chalcopyrite CdSnSb2 | DFT (LDA) | volume: 32.8 A^3/atom
MoCuAl2 (P4/mmm, #123) | DFT (LDA) (remark: without LO-TO splitting) | highest-frequency Γ mode without LO–TO splitting: 385 cm⁻¹
Ga2InAsSb2 (Imm2, #44), +3% strain applied along the [001] axis | DFT-r2SCAN | maximum first-shell In–neighbour separation r_max: 2.806 Å | mean lateral strain ε_lat: -0.904 %
VNi2Si2 (I4/mmm, #139) | optB86b-vdW | net magnetization: 0.19 μ_B/atom
In2AlP3 (C2221, #20) | DFT-r2SCAN | volume: 23.8 A^3/atom
Fe2Co3Pd (P4mm) | DFT-r2SCAN | crystallographic density Dx: 9.054 g cm⁻³ | nearest-neighbor distance averaged over all atoms: 2.457 Å | length of lattice vector a: 2.798 Å | lattice constant c: 9.252 Å | ⟨d⟩ from the Pd site to its 12 NNs: 2.696 Å
HfTiGe2 (P2/m) | DFT-r2SCAN | E_form: -0.48 eV per atom
Sr2Sc3InO8 (Cm), +1.5% biaxial strain in the (100) plane | DFT-HSE06 | frequency of the lowest Γ-point optical mode (negative values denote imaginary frequencies): 79.20 cm⁻¹
ε-Ti2N (P42/mnm, #136) | SevenNet-0 (machine-learned potential) | volume: 12.4 A^3/atom [measured: volume 12.37 Å³/atom (diffraction)]
Be2Zn4Se4STe (P1, #1) | PET-MAD-S 1.6 (machine-learned potential) (remark: without LO-TO splitting) | highest-frequency Γ mode without LO–TO splitting: 477 cm⁻¹
SrPtZn2 (R3m) | DFT-r2SCAN | volume: 22.5 A^3/atom
CsLiCdSe2 (I-4m2, #119) | DFT-PBEsol | static dielectric constant: 10.6
ordered K1.5Li0.5O (Pn-3m, #224) | DFT-HSE06 | calculated VBM–CBM gap: 2.92 eV
WNiCuAl (F-43m, #216) | HLE17 | average DOS within approximately ±0.2 eV of the Fermi level: 1.107 states/eV per atom | average electron speed at the Fermi level: 2.312 10⁵ m/s
CdHg3STe3 (R3m, #160) | DFT-HSE06 | E_form: -0.34 eV per atom
ScCu4In (F-43m, #216) | DFT-HSE06 | E_form: -0.31 eV per atom